Calculated properties

formula, symmetry, system, functional, remark, result, observed
ScCuZn, Amm2, -, r²SCAN, -, enthalpy of formation -0.33 eV/atom, -
Ba2GdBiO6, Fm-3m, -, r²SCAN, the magnetic order is undecided, maximum local magnetic moment 6.82 Bohr magnetons; saturation magnetisation μ_0M_s 0.00 T; E(lowest non-FM order) − E(FM) 0.0 meV per magnetic atom, -
MgSn2F6, P21/c, -, "a learned potential, quasi-harmonic to first order, on a structure that the potential relaxed and DFT didn't", -, mean linear thermal expansivity at room temperature calculated with a machine-learned force field (MLFF) 33.8 10⁻⁶/K; thermal pressure coefficient at room temperature from a machine-learning potential 1.07 MPa/K, -
CuGe2N3, Imm2, -, r²SCAN, -, enthalpy of formation -0.02 eV/atom, -
M'-LuTaO4, P2/c, -, DD-r²SCANH with spin-orbit coupling, -, offset of the lowest direct gap above the band gap computed with DD-r²SCANH 0.32 eV, -
Cs3GdI6, R-3m, -, GGA-PBE, -, average volume per atom 74.4 A^3/atom, -
Li2SrCaH6, P4/mmm, -, HSE, -, calculated bandgap energy 2.47 eV, -
LiSr3OsO6, R-3c, -, r²SCAN+rVV10, -, ρ 6.22 g/cc; energy relative to competing phases -71 meV per atom; cohesive energy 5.54 eV/atom, -
KGe3NbO9, P-6c2, compare: mixture, PBE against the same mixture, -, E(compound) − E(competing-phase mixture) in DFT-PBE -40 meV per atom, -
Ag3SbTe3, R3c, -, r²SCAN+rVV10, -, average volume per atom 28.5 A^3/atom, -
Mn2OsO6, C2, -, r²SCAN, the magnetic order is undecided, magnetic moment 0.00 μB per atom, -
post-perovskite NaCoF3, -, -, r²SCAN+U, -, average volume per atom 11.4 A^3/atom, "NaCoF3 (Pnma): volume = 11.83 Å³/atom (293 K, diffraction)"
SrCaF4, R-3m, -, r²SCAN, -, ρ 3.81 g/cc; energy relative to competing phases 15 meV per atom; cohesive energy 5.46 eV/atom, -
FeRuSbO6, P4_2nm, -, r²SCAN+U, -, calculated direct band gap 0.93 eV, -
CuNi3O4, Cmmm, -, r²SCAN+U, the magnetic order is undecided, maximum local magnetic moment 1.66 Bohr magnetons; saturation magnetisation μ_0M_s 0.00 T, -
CsGaSe2, I-4m2, -, HSEsol, -, enthalpy of formation -1.03 eV/atom, -